GaBeCuSe3 (Cm) by r²SCAN -> formation energy -0.67 eV atom⁻¹
HfB2O5 (P2_1/c) by r²SCAN -> formation energy -3.04 eV atom⁻¹
Ti8N5 (R-3m) by r²SCAN -> formation energy -1.60 eV atom⁻¹
Sc2InAl (P4/mmm) by r²SCAN -> formation energy -0.51 eV atom⁻¹
NiGeO3 (R-3) by r2SCAN+U -> formation energy -1.66 eV atom⁻¹
Pb3Zr5 (P6_3/mcm) by r²SCAN -> formation energy -0.38 eV atom⁻¹; vs expt.: formation enthalpy = -0.5244 eV/atom (high-temperature direct synthesis calorimetry)
BiGa8As7 (F-43m) by r²SCAN -> formation energy -0.36 eV atom⁻¹
SrBa3N2F2 (Cm) by r²SCAN -> formation energy -1.99 eV atom⁻¹
LaB3O6 (C2/c) by HSE06 -> formation energy -2.89 eV atom⁻¹
Co4ZrSc5 (P4/mmm) by r²SCAN -> formation energy -0.23 eV atom⁻¹
beta-GaO(OH) (Pmn21) by r2SCAN+rVV10 -> formation energy -1.77 eV atom⁻¹; vs expt.: GaO(OH) (Pnma): formation enthalpy = -705.1 kJ/mol (powder, from solubility measurements and heat-capacity entropy)
Zn2SeS (P-4m2) by HSE06+D3 -> formation energy -0.89 eV atom⁻¹
NiSO4 (Cmcm) by HSE06 -> formation energy -1.50 eV atom⁻¹; vs expt.: formation enthalpy = -216 kcal/mol, or -1.561 eV/atom
SnRhAu2 (P4/mmm) by r²SCAN -> formation energy -0.09 eV atom⁻¹
ZnBa3O4 (R-3c) by r²SCAN -> formation energy -2.51 eV atom⁻¹
ZrBa6S8 (Fm-3m) by r2SCAN+rVV10 -> formation energy -2.31 eV atom⁻¹
SrIrF6 (R-3) by r²SCAN -> formation energy -2.65 eV atom⁻¹
LuFe4Al8 (I4/mmm) by r²SCAN -> formation energy -0.38 eV atom⁻¹
La2NiIrO6 (P21/c) by r2SCAN+U -> formation energy -2.49 eV atom⁻¹
GaMnFe2 (Immm) by r²SCAN -> formation energy -0.06 eV atom⁻¹
cubic perovskite MnSrO3 by r²SCAN -> formation energy -2.59 eV atom⁻¹
GaFe15Ge4 (R-3m) by r²SCAN -> formation energy -0.02 eV atom⁻¹
W2SrO6 (C2/m) by r²SCAN -> formation energy -2.56 eV atom⁻¹
SrRbI3 (Cmcm) by r²SCAN -> formation energy -1.89 eV atom⁻¹